First-principles data

PbSb2O6-type CaSb2O6 (P-31m), +2.25% uniaxial strain along [1-100] | DFT (PBEsol) | energy relative to the unstrained cell: 3.676 meV/atom | uniaxial stress, positive in tension: 4.038 GPa
HfFePdSi₂ (I4̄m2) | PET-OMat-S (machine-learned potential) | formation energy: -0.61 eV per atom
SnSi₃ (P3m1), +1.6% uniaxial strain along [11-20] | MS2 (remark: doubtful: it includes the strain energy of another functional's geometry) | energy relative to the unstrained cell: 0.841 meV/atom
pyrite-type FeTe₂ (Pa3̄) | MACE-MPA-0 (machine-learned potential) (remark: doubtful: it includes the strain energy of another functional's geometry) | formation energy: -0.19 eV per atom [observed: FeTe2 (Pnnm): formation enthalpy = -17.2 kcal/mol (298 K)]
AlScTa2O8 (P2) | SevenNet-l3i5+D3(BJ) (machine-learned potential) (remark: without LO-TO splitting) | highest zone-center phonon frequency: 821 cm⁻¹
NiCoAl (F4̄3m) | EAM (force field) | volume: 13.3 Å³ per atom
ZrN (P6₃/mmc), started as P-3m1 | DFT (PBEsol) | volume: 11.8 Å³ per atom [observed: ZrN (Fm-3m): volume = 11.99 Å³/atom (diffraction)]
Ba₂VSbO₆ (P4/mmm) | DFT (PBEsol) | net magnetic moment: 0.14 μB per atom
MgSnAs₂ (R3m), -4.5% uniaxial strain along [0001], other dimensions held | DFT (PBEsol) | energy relative to the unstrained cell: 12.41 meV/atom | uniaxial stress, positive in tension: -3.195 GPa
Ga₂AlPAs₂ (Pm), +1% biaxial strain in the (001) plane | DFT (PBE) | calculated smallest direct gap: 1.161 eV
CuPt-ordered In₂AsSb | DFT (PBEsol) | volume: 31.3 Å³ per atom
Zr₃O (P6₃22), -1.5% uniaxial strain along [11-20], other dimensions held | MACE-MPA-0 (machine-learned potential) | energy relative to the unstrained cell: 2.978 meV/atom | uniaxial stress, positive in tension: -3.483 GPa
LaPb2TaO6 (Pmm2) | DFT (PBE) | calculated smallest direct gap: 2.132 eV
Sn₄C₃Ge (P4̄m2) | PET-OMat-S (machine-learned potential) | shear modulus (Hill average): 42.72 GPa | Young's modulus (Hill average): 109.7 GPa | elastic constant C11: 140.8 GPa | elastic constant C12: 48.81 GPa | elastic constant C13: 67.17 GPa | elastic constant C33: 116.4 GPa
zinc-blende GaSb (F-43m), +2% biaxial strain in the (001) plane, other dimensions held | DFT (PBEsol) | lowest optical phonon at the zone centre (negative if imaginary): 209.1 cm⁻¹
TaC (P63/mmc) | DFT (PBE) | density: 12.14 g/cm³ | mean distance to the nearest neighbour: 2.142 Å | lattice constant a: 3.711 Å | lattice constant c: 4.429 Å | mean distance from the Ta site to its 4 nearest neighbours: 2.160 Å [observed: TaC (Fm-3m): density = 14.3 g/cm³ (298 K)]
Sn₂GeSeTe₂ (P3m1) | AM05 | volume: 28.0 Å³ per atom
In (P6₃/mmc) | DFT (PBEsol) | volume: 25.6 Å³ per atom [observed: In (I4/mmm): volume = 26.14 Å³/atom (diffraction)]
SnSi₅ (P3m1) | GFN1-xTB (tight binding) | lowest optical phonon at the zone centre (negative if imaginary): 51.83 cm⁻¹
V3MoNi8 (C2/m) | MACE-MPA-0 (machine-learned potential) | bulk modulus: 223 GPa
Na₂TaNbO₆ (P4/m), +3% biaxial strain in the (001) plane | r2SCAN meta-GGA (remark: doubtful) | hole mass (harmonic mean over directions): 1.667 m_e
YHf₂TaO₈ (I4̄) | DFT (PBEsol) (remark: doubtful) | hole mass (harmonic mean over directions): 1.811 m_e
C15 Mg2La (Fd-3m) | r2SCAN meta-GGA | formation energy: -0.16 eV per atom
Cu2PbO2 (C2/c), -0.75% biaxial strain in the (001) plane | DFT (PBE) | energy relative to the unstrained cell: 0.612 meV/atom | mean in-plane stress, positive in tension: -0.456 GPa
SnCdO₂ (P4mm) | DFT-LDA | volume: 16.2 Å³ per atom
A15 Nb₃Pt, -3% biaxial strain in the (111) plane | DFT (PBEsol) | volume: 16.4 Å³ per atom [observed: unstrained Nb3Pt (Pm-3n): volume = 17.13 Å³/atom (diffraction)]
WNbO₄ (Cmmm), -1% uniaxial strain along [010] | DFT (PBEsol) | volume: 11.2 Å³ per atom
LaYAl₂O₆ (I4̄2m), at 4 GPa | DFT-LDA | calculated smallest direct gap: 3.504 eV
Cu₂TlSe₂ (I4/mmm) | DFT (PBEsol) | volume: 20.2 Å³ per atom
SiGe (Pm) | Tersoff (force field) | volume: 21.3 Å³ per atom
Hf3ZrO8 (P-42m), -1% uniaxial strain along [001] | DFT (PBEsol) | lowest optical phonon at the zone centre (negative if imaginary): 89.94 cm⁻¹ | mean electronic relative permittivity: 5.307 | long-wavelength refractive index (mean over directions): 2.304 | birefringence (extraordinary less ordinary index): -0.118
CdFeO2 (P4/mmm) | PET-OMat-S (machine-learned potential) | volume: 12.3 Å³ per atom